DFT results

N2TiZr (#166), under biaxial strain of +2% in the (0001) plane, other dimensions fixed | DFT-LDA | D(E) averaged from about 0.2 eV below to about 0.2 eV above E_F 0.402 states/eV per atom | elastic strain energy 15.81 meV atom⁻¹ | mean biaxial stress (tension positive) 12.02 GPa
Heusler Ag2InLi, [111] axis strained by +2%, remaining dimensions unchanged | RPBE | D(E) averaged from about 0.2 eV below to about 0.2 eV above E_F 0.283 states/eV per atom | average electron speed at the Fermi level 12.23 10⁵ m/s
B2Co2FeNi (#8) | RPBE | D(E) averaged from about 0.2 eV below to about 0.2 eV above E_F 1.028 states/eV per atom | spin polarization near E_F -47.50 % | largest single-site spin moment (m_max) 1.985 Bohr magnetons
CoMo7 (#65) | GGA-PBE | D(E) averaged from about 0.2 eV below to about 0.2 eV above E_F 0.839 states/eV per atom | spin polarization near E_F -6.30 % | largest single-site spin moment (m_max) 1.373 Bohr magnetons
InS4Sb (#65) | LAK (remark: doubtful) | D(E) averaged from about 0.2 eV below to about 0.2 eV above E_F 0.119 states/eV per atom
Sn3Ge2Si (Cm) | MS2 | D(E) averaged from about 0.2 eV below to about 0.2 eV above E_F 0.035 states/eV per atom
CuNi (#187), (0001) in-plane biaxial strain of -3% | r²SCAN (remark: doubtful) | D(E) averaged from about 0.2 eV below to about 0.2 eV above E_F 1.090 states/eV per atom
germanium carbide (#187) | rSCAN | D(E) averaged from about 0.2 eV below to about 0.2 eV above E_F 0.357 states/eV per atom | average electron speed at the Fermi level 10.44 10⁵ m/s
NiAl2 (Fm-3m) | GGA-PBEsol | D(E) averaged from about 0.2 eV below to about 0.2 eV above E_F 0.429 states/eV per atom | average electron speed at the Fermi level 8.992 10⁵ m/s | polycrystalline shear modulus in the Voigt-Reuss-Hill approximation 55.33 GPa | E_VRH 143.9 GPa | elastic stiffness coefficient c11 197.9 GPa | elastic stiffness coefficient c12 81.37 GPa
Ta4N5 (I4/m), +2% biaxial strain in the (110) plane, other dimensions held | GGA-PBEsol | D(E) averaged from about 0.2 eV below to about 0.2 eV above E_F 0.182 states/eV per atom | elastic strain energy 20.60 meV atom⁻¹ | mean biaxial stress (tension positive) 14.45 GPa
SrFeO2 (P4/mmm), +1.6% biaxial strain in the (001) plane | WC | D(E) averaged from about 0.2 eV below to about 0.2 eV above E_F 0.490 states/eV per atom | average electron speed at the Fermi level 3.350 10⁵ m/s | spin polarization near E_F -66.12 % | largest single-site spin moment (m_max) 2.746 Bohr magnetons | elastic strain energy 6.031 meV atom⁻¹ | mean biaxial stress (tension positive) 4.082 GPa; vs lab value: unstrained SrFeO2 (P4/mmm): ordered moment = 3.6 μB (for Fe, 10 K, neutron powder diffraction)
rocksalt terbium nitride | GGA-PBE (remark: doubtful) | D(E) averaged from about 0.2 eV below to about 0.2 eV above E_F 1.038 states/eV per atom | spin polarization near E_F -93.36 %
Ru3Ni (Pmmm), at 5 GPa | PW91 | D(E) averaged from about 0.2 eV below to about 0.2 eV above E_F 1.185 states/eV per atom | average electron speed at the Fermi level 3.865 10⁵ m/s
MgNa2Zn (#194), using the Na2MgCd cell parameters | DFT-LDA | D(E) averaged from about 0.2 eV below to about 0.2 eV above E_F 0.495 states/eV per atom
Pt3Cd3Ga2 (Pmm2), +1.6% uniaxial strain along [001] | GGA-PBE | D(E) averaged from about 0.2 eV below to about 0.2 eV above E_F 0.330 states/eV per atom | elastic strain energy 0.697 meV atom⁻¹ | applied uniaxial stress (σ > 0 for tension) 0.832 GPa
C2Ge2Si3Sn (#35), external pressure of 5 GPa | SCAN | D(E) averaged from about 0.2 eV below to about 0.2 eV above E_F 0.188 states/eV per atom
niobium disulfide (#164) | LDA (VWN) | D(E) averaged from about 0.2 eV below to about 0.2 eV above E_F 0.538 states/eV per atom | average electron speed at the Fermi level 4.899 10⁵ m/s
Cu2Te2Tl (#139), (001) in-plane biaxial strain of +0.5% | GGA-PBE | D(E) averaged from about 0.2 eV below to about 0.2 eV above E_F 0.356 states/eV per atom | elastic strain energy 0.192 meV atom⁻¹ | mean biaxial stress (tension positive) 0.263 GPa
Mn3Ni3Sn2 (Amm2), -2.4% biaxial strain in the (001) plane | vdW-DF-C09 | D(E) averaged from about 0.2 eV below to about 0.2 eV above E_F 0.848 states/eV per atom | spin polarization near E_F -3.96 % | largest single-site spin moment (m_max) 2.154 Bohr magnetons
S2Se2SnZr (#10) | PBE+D3(BJ) | D(E) averaged from about 0.2 eV below to about 0.2 eV above E_F 0.197 states/eV per atom
Fe2NbZr (#38) | BLYP | D(E) averaged from about 0.2 eV below to about 0.2 eV above E_F 1.316 states/eV per atom | average electron speed at the Fermi level 2.285 10⁵ m/s
AgGaSeTe (#8), -2.4% axial strain in the [001] direction | WC | D(E) averaged from about 0.2 eV below to about 0.2 eV above E_F 0.393 states/eV per atom | average electron speed at the Fermi level 6.391 10⁵ m/s
VSiC2 (P63mc), on the lattice of WSiC2 | revPBE | D(E) averaged from about 0.2 eV below to about 0.2 eV above E_F 0.547 states/eV per atom
RhCuAl4 (Cmmm), at 10 GPa | r²SCAN | D(E) averaged from about 0.2 eV below to about 0.2 eV above E_F 0.351 states/eV per atom
NbRu2Ta (#139) | LAK | D(E) averaged from about 0.2 eV below to about 0.2 eV above E_F 1.012 states/eV per atom | average electron speed at the Fermi level 4.200 10⁵ m/s
Pd (Fm-3m) | r²SCAN | D(E) averaged from about 0.2 eV below to about 0.2 eV above E_F 2.060 states/eV per atom | average electron speed at the Fermi level 2.928 10⁵ m/s
NiPtSi4Ti2 (#6), (001) in-plane biaxial strain of +1% | GGA-PBEsol | D(E) averaged from about 0.2 eV below to about 0.2 eV above E_F 0.302 states/eV per atom
HfSe4W, two-dimensional crystal | GGA-PBEsol (remark: doubtful) | D(E) averaged from about 0.2 eV below to about 0.2 eV above E_F 0.516 states/eV per atom
Fe4Ni (#69), (001) in-plane biaxial strain of -0.5% | DFT-LDA | D(E) averaged from about 0.2 eV below to about 0.2 eV above E_F 1.140 states/eV per atom | spin polarization near E_F 10.79 % | largest single-site spin moment (m_max) 2.022 Bohr magnetons | elastic strain energy 0.786 meV atom⁻¹ | mean biaxial stress (tension positive) -2.310 GPa
IrPtGeSi (P21/m) | MS2 | D(E) averaged from about 0.2 eV below to about 0.2 eV above E_F 0.147 states/eV per atom
IInSbSc (#187) | GGA-PBE | D(E) averaged from about 0.2 eV below to about 0.2 eV above E_F 0.858 states/eV per atom
CrMoN2 (P-3m1), -3% biaxial strain in the (10-10) plane, other dimensions held | GGA-PBEsol (remark: doubtful) | D(E) averaged from about 0.2 eV below to about 0.2 eV above E_F 0.618 states/eV per atom | average electron speed at the Fermi level 4.618 10⁵ m/s